DFT results

K₂BaThS₄ [P2/m, monoclinic], substitutional niobium impurity at the thorium site, 1 in every 4 substituted by r2SCAN+rVV10 -> theoretical max. energy gap near EF 1.053 eV, theoretical ε(lowest unoccupied) − ε(highest occupied) 0.920 eV
Hg2Zn4S5Se [P3m1], In substituting for Hg (site 1 of 2), 1 in 6 by HSE06 hybrid DFT (remark: doubtful: the k-mesh, or the interpolation on it, may be too coarse) -> theoretical max. energy gap near EF 1.038 eV
Nb₂Tl₅S₄Cl₉ [Immm, orthorhombic] by r2SCAN meta-GGA -> theoretical max. energy gap near EF 1.788 eV, theoretical ε(lowest unoccupied) − ε(highest occupied) 1.788 eV
PbCdSeTe [R3m, rhombohedral], substitutional arsenic impurity at the tellurium site, 1 in every 7 substituted by HSE06 hybrid DFT -> theoretical max. energy gap near EF 1.801 eV, theoretical ε(lowest unoccupied) − ε(highest occupied) 0.000 eV
scheelite-type SrMoO₄ by HSE06 hybrid DFT -> theoretical max. energy gap near EF 5.247 eV, theoretical ε(lowest unoccupied) − ε(highest occupied) 5.247 eV
WMo₂S₅Te [P3m1, trigonal], neutral molybdenum on the tungsten site, 63-atom supercell by GFN1-xTB (tight binding) (remark: doubtful: it relaxed to a cell whose proportions differ from the given one's by over 8%) -> theoretical max. energy gap near EF 0.419 eV, theoretical ε(lowest unoccupied) − ε(highest occupied) 0.419 eV
InAl₅N₅P [Cm, monoclinic] by B3LYP -> theoretical max. energy gap near EF 1.320 eV, theoretical ε(lowest unoccupied) − ε(highest occupied) 1.320 eV
SnSi₂N₄ [Pm, monoclinic] by HSE06 hybrid DFT -> theoretical max. energy gap near EF 3.615 eV, theoretical ε(lowest unoccupied) − ε(highest occupied) 3.615 eV
AlSb, substitutional molybdenum impurity at the aluminum site, 1 in every 16 substituted by HSE06 hybrid DFT (remark: doubtful) -> theoretical max. energy gap near EF 0.850 eV, theoretical ε(lowest unoccupied) − ε(highest occupied) 0.850 eV [experimental value: undoped AlSb (F-43m): band gap = 1.6 eV]
In7AlP8 [Fmm2], neutral P interstitial, 32-atom cell by r2SCAN+rVV10 -> theoretical max. energy gap near EF 0.985 eV, theoretical ε(lowest unoccupied) − ε(highest occupied) 0.000 eV
defect chalcopyrite ZnGa₂Se₄, substitutional copper impurity at the zinc site, 1 in every 5 substituted by HSE06 hybrid DFT -> theoretical max. energy gap near EF 2.274 eV, theoretical ε(lowest unoccupied) − ε(highest occupied) 0.000 eV [experimental value: undoped ZnGa2Se4 (defect chalcopyrite, I-4): band gap = 2.2 eV (298 K, approximate)]
Mg₂HgZnTe₄ [P4̄m2, tetragonal] by HSE06 hybrid DFT -> theoretical max. energy gap near EF 1.808 eV, theoretical ε(lowest unoccupied) − ε(highest occupied) 1.808 eV
MgZn₃S₃Te [Pm, monoclinic], neutral missing zinc atom (site 2 of 3), 32-atom supercell by DFT-LDA -> theoretical max. energy gap near EF 1.293 eV, theoretical ε(lowest unoccupied) − ε(highest occupied) 0.000 eV
MgZn₆S₇ [R3m, rhombohedral], neutral missing zinc atom (site 4 of 6), 42-atom supercell by HSE06 hybrid DFT (remark: doubtful: the moment doesn't fit the electron count, so bands are partly filled on this k-mesh) -> theoretical max. energy gap near EF 2.724 eV, theoretical ε(lowest unoccupied) − ε(highest occupied) 0.000 eV, net μ_spin per cell 1 μB, maximum local spin moment 0.359 μB
In₂TiO₅ [Cmcm, orthorhombic], neutral missing titanium atom, 32-atom supercell by r2SCAN meta-GGA (remark: doubtful) -> theoretical max. energy gap near EF 1.767 eV
Mg₂MnSe₃ [Cm, monoclinic], neutral missing selenium atom (next to 2 Mg and 2 Mn), 30-atom supercell by BLYP (remark: not the ground state) -> theoretical max. energy gap near EF 0.850 eV, theoretical ε(lowest unoccupied) − ε(highest occupied) 0.850 eV
corundum-type In₂O₃, substitutional selenium impurity at the indium site, 1 in every 16 substituted by AM05 -> theoretical max. energy gap near EF 1.074 eV, theoretical ε(lowest unoccupied) − ε(highest occupied) 0.000 eV [experimental value: undoped In2O3 (corundum type, R-3c): band gap = 3.0 eV (approximate)]
rhombohedral LaAlO₃ [R3̄c, rhombohedral] by HSE06 hybrid DFT -> theoretical max. energy gap near EF 5.535 eV, theoretical ε(lowest unoccupied) − ε(highest occupied) 5.535 eV [experimental value: band gap = 5.6 eV (perovskite)]
In₃GaP₂As₂ [Fmm2, orthorhombic], substitutional tin impurity at the arsenic site, 1 in every 8 substituted by HSE06 hybrid DFT (remark: doubtful: the run may have ended in a false, metastable or unconverged electronic or spin state) -> theoretical max. energy gap near EF 0.289 eV
Cu₂Ga₂Se₃Te [C2, monoclinic] by HSE06 hybrid DFT -> theoretical max. energy gap near EF 1.327 eV, theoretical ε(lowest unoccupied) − ε(highest occupied) 1.327 eV
Ga₇AlTeSe₇ [P3m1, trigonal], neutral missing selenium atom (site 6 of 7), 48-atom supercell by HSE12s -> theoretical max. energy gap near EF 0.805 eV, theoretical ε(lowest unoccupied) − ε(highest occupied) 0.805 eV
CaCuF₅ [C2/c, monoclinic], substitutional scandium impurity at the calcium site, 1 in every 4 substituted by HSE06 hybrid DFT (remark: not the ground state) -> theoretical max. energy gap near EF 2.958 eV, theoretical ε(lowest unoccupied) − ε(highest occupied) 0.780 eV, net μ_spin per cell 7 μB, maximum local spin moment 1.315 μB
Sr₃Bi₂Se₆ [R3̄m, rhombohedral], substitutional germanium impurity at the bismuth site, 1 in every 6 substituted by r2SCAN+D3(BJ)-ATM -> theoretical max. energy gap near EF 0.337 eV, theoretical ε(lowest unoccupied) − ε(highest occupied) 0.316 eV
Al₂O₃ [P6₃/mmc, hexagonal], neutral missing aluminum atom (6-fold site), 40-atom supercell by HSE06 hybrid DFT -> theoretical max. energy gap near EF 4.415 eV, theoretical ε(lowest unoccupied) − ε(highest occupied) 0.000 eV, net μ_spin per cell 3 μB, maximum local spin moment 0.439 μB [experimental value: undoped Al2O3 (phase not stated): band gap = 8.7 eV (approximate value)]
CaMn₂As₂ [P3̄m1, trigonal], substitutional bismuth impurity at the arsenic site, 1 in every 12 substituted by GW (G₀W₀@r2SCAN) -> theoretical max. energy gap near EF 0.747 eV, theoretical ε(lowest unoccupied) − ε(highest occupied) 0.747 eV
Ba5Nb4O15 [P-3m1] by revM11 -> theoretical max. energy gap near EF 9.822 eV, theoretical ε(lowest unoccupied) − ε(highest occupied) 9.822 eV [experimental value: band gap = 3.59 eV (powder, UV-vis diffuse reflectance)]
CuSiO₃ [Pmma, orthorhombic] by HSE06+D3(BJ) (remark: not the ground state; doubtful) -> theoretical max. energy gap near EF 3.814 eV [experimental value: CuSiO3 (dehydrated dioptase, R-3): band gap = 3.52 eV (powder, 300 K, UV-VIS reflectance)]
Mg₂SiO₄ [P3̄m1, trigonal] by HISS -> theoretical max. energy gap near EF 7.917 eV, theoretical ε(lowest unoccupied) − ε(highest occupied) 7.917 eV [experimental value: Mg2SiO4 (forsterite, Pnma): band gap = 8.7 eV (300 K, normal-incidence specular reflectance)]
Bi₄Si₃O₁₂ [I4̄3d, cubic], substitutional iridium impurity at the silicon site, 1 in every 6 substituted by r2SCAN meta-GGA -> theoretical max. energy gap near EF 1.463 eV, theoretical ε(lowest unoccupied) − ε(highest occupied) 1.363 eV [experimental value: undoped Bi4Si3O12 (I-43d): optical gap = 4.35 eV (single crystal, transmission cut-off wavelength)]
Al₂TeSe₄ [I4/m, tetragonal] by DD-r2SCANH -> theoretical max. energy gap near EF 2.317 eV, theoretical ε(lowest unoccupied) − ε(highest occupied) 2.317 eV
Ga₅Al₃As₈ [R3m, rhombohedral], substitutional beryllium impurity at the aluminum site (site 2 of 3), 1 in every 9 substituted by DFT (PBEsol) -> theoretical max. energy gap near EF 0.632 eV, theoretical ε(lowest unoccupied) − ε(highest occupied) 0.000 eV
CaAg₂Se₂ [P3̄m1, trigonal], substitutional indium impurity at the calcium site, 1 in every 6 substituted by HSE06 hybrid DFT -> theoretical max. energy gap near EF 0.924 eV, theoretical ε(lowest unoccupied) − ε(highest occupied) 0.000 eV